- Sn4Ge4SSe7 (Pm), neutral sulfur on the selenium site (site 5 of 5), 32-atom supercell: rVV10 theoretical largest energy gap near the Fermi level 0.618 eV, theoretical energy gap between occupied and unoccupied states 0.618 eV
- Cd3Zn2S5 (R3m), P substituting for S (site 5 of 5), 5% P: PBEsol theoretical largest energy gap near the Fermi level 1.125 eV, theoretical energy gap between occupied and unoccupied states 0.000 eV
- Al4GaP4As (Cm), neutral gallium self-interstitial, 30-atom supercell: PBEsol theoretical largest energy gap near the Fermi level 0.978 eV, theoretical energy gap between occupied and unoccupied states 0.000 eV
- CaRbCl3 (R3c), neutral vacant rubidium site, 30-atom supercell: HSE06 theoretical largest energy gap near the Fermi level 6.509 eV, theoretical energy gap between occupied and unoccupied states 0.000 eV, net spin magnetic moment per cell 1 Bohr magnetons, maximum site-projected spin moment 0.172 Bohr magnetons
- VNICl3, sulfur on the chlorine site (site 3 of 3) in a sheet, 16.7% S-doped: HISS (remark: doubtful) theoretical largest energy gap near the Fermi level 1.572 eV, net spin magnetic moment per cell 0.000 Bohr magnetons, maximum site-projected spin moment 0.570 Bohr magnetons
- Al4Ga4P5As3 (Pmm2): r2SCANh theoretical largest energy gap near the Fermi level 2.212 eV, theoretical energy gap between occupied and unoccupied states 2.212 eV
- B-Nb2O5 (C2/c), Ni substituting for Nb, 1 in 8: HSE06 theoretical largest energy gap near the Fermi level 2.148 eV, theoretical energy gap between occupied and unoccupied states 2.148 eV, net spin magnetic moment per cell 1 Bohr magnetons, maximum site-projected spin moment 0.859 Bohr magnetons; vs expt.: undoped Nb2O5 (phase not stated): band gap = 3.4 eV (approximate)
- geikielite (MgTiO3) (R-3): HSE12s theoretical largest energy gap near the Fermi level 5.598 eV, theoretical energy gap between occupied and unoccupied states 5.598 eV; vs expt.: band gap = 3.7 eV (geikielite)
- Ga3InPAs3 (Pmm2), neutral arsenic on the indium site, 32-atom supercell: HSE06 theoretical largest energy gap near the Fermi level 0.631 eV, theoretical energy gap between occupied and unoccupied states 0.631 eV
- CuBS2 (I-42d), Rh substituting for Cu, 1 in 8: HSE06 (remark: doubtful) theoretical largest energy gap near the Fermi level 1.158 eV; vs expt.: undoped CuBS2 (I-42d): band gap = 3.61 eV (powder, UV-Vis diffuse reflectance)
- CaCs2H4 (I4/mmm), neutral calcium self-interstitial, 35-atom supercell: HSE06 (remark: doubtful: the moment doesn't fit the electron count, so bands are partly filled on this k-mesh) theoretical largest energy gap near the Fermi level 3.555 eV, theoretical energy gap between occupied and unoccupied states 0.000 eV, net spin magnetic moment per cell 1 Bohr magnetons, maximum site-projected spin moment 0.131 Bohr magnetons
- Sn2CdPb3Se6 (P1), neutral vacant selenium site (next to 2 Cd, 2 Pb and 2 Sn), 24-atom supercell: B1WC theoretical largest energy gap near the Fermi level 0.968 eV, theoretical energy gap between occupied and unoccupied states 0.968 eV